{"compound": "orthorhombic ScAlN₂", "space_group": "#33", "method": "r2SCAN0", "computed direct band gap [eV]": 5.417}
{"compound": "triclinic Li₃Fe₄ZnO₈", "space_group": "#2", "method": "DFT (r2SCAN)", "net magnetization [μ_B/atom]": 0.0}
{"compound": "GeS", "system": "sheet, uniaxial strain of +2.4% in the sheet plane, transverse to the shortest primitive vector, no Poisson relaxation", "method": "DFT-PBEsol", "ionization potential [eV]": 4.8}
{"compound": "BaPI", "space_group": "Cc", "system": "+1.6% biaxial strain in the (010) plane", "method": "DFT-PBE", "E_strained − E_unstrained [meV per atom]": 2.419, "avg. in-plane stress (+ = tension) [GPa]": 0.655}
{"compound": "PtS₂", "system": "sheet, in the unit cell of PtSe₂", "method": "PW91", "frequency of the lowest Γ-point optical mode (negative values denote imaginary frequencies) [cm^-1]": 262.5}
{"compound": "orthorhombic NiNbSi₂", "space_group": "#47", "method": "SCAN", "near-Fermi-level density of states (DOS, window half-width ≈ 0.2 eV) [states/eV per atom]": 0.462, "Fermi-surface average of vF [10⁵ m/s]": 4.563}
{"compound": "trigonal Ni₂In₃", "space_group": "#164", "method": "PET-MAD-S 1.6 (machine-learned potential)", "volume [Å³ per atom]": 17, "measured": "volume 17.65 Å³/atom (diffraction)"}
{"compound": "monoclinic Cd₈S₄Se₃Te", "space_group": "#6", "system": "-1% uniaxial strain parallel to [001]", "method": "DFT-PBE", "volume [Å³ per atom]": 28}
{"compound": "monoclinic AlScHf₂O₇", "space_group": "#5", "method": "MACE-MPA-0+D3(BJ) (machine-learned potential)", "enthalpy of formation [eV atom⁻¹]": -3.5}
{"compound": "TiN", "method": "revTPSS", "near-Fermi-level density of states (DOS, window half-width ≈ 0.2 eV) [states/eV per atom]": 0.411, "Fermi-surface average of vF [10⁵ m/s]": 7.246}
{"compound": "Zr3TiO8", "space_group": "Amm2", "method": "DFT-PBE", "remark": "doubtful", "mh* (harmonic average over directions) [m_0]": 1.735}
{"compound": "rhombohedral AlBNAs", "space_group": "#160", "method": "DFT-PBEsol", "lattice parameter a [Å]": 3.251, "unit cell dimension c [Å]": 16.25, "ρ_calc [g/cm3]": 4.243, "average nearest-neighbor distance [Å]": 1.791}
{"compound": "Sr2NBr", "space_group": "R-3m", "method": "DFT-PBE", "frequency of the lowest Γ-point optical mode (negative values denote imaginary frequencies) [cm^-1]": 73.26, "average high-frequency dielectric constant": 4.986, "long-wavelength index of refraction (isotropic average)": 2.233}
{"compound": "Li2AuSn", "space_group": "F-43m", "system": "+2.4% biaxial strain in the (111) plane", "method": "DFT (r2SCAN)", "near-Fermi-level density of states (DOS, window half-width ≈ 0.2 eV) [states/eV per atom]": 0.254, "Fermi-surface average of vF [10⁵ m/s]": 10.46, "E_strained − E_unstrained [meV per atom]": 9.100, "avg. in-plane stress (+ = tension) [GPa]": 3.476}
{"compound": "hexagonal HfSiC₂", "space_group": "#186", "method": "SCAN", "computed direct band gap [eV]": 1.372}
{"compound": "CaLu2ZrCu4", "space_group": "R-3m", "system": "-1.5% uniaxial strain along [0001]", "method": "MACE-MPA-0 (machine-learned potential)", "volume [Å³ per atom]": 20}